{"formula": "Co₃Ni₂Si₁₀ (cobalt nickel silicide)", "sg": "C2/m, monoclinic", "xc": "DFT (r2SCAN)", "formation energy [eV per atom]": -0.4}
{"formula": "cubic FeF₃", "sg": "Pm3̄m, cubic", "xc": "HSEsol", "largest spin moment on one atom [μB]": 4.422, "experiment": "FeF3 (Fd-3m): ordered moment 3.32 μB (for Fe, by neutron scattering)"}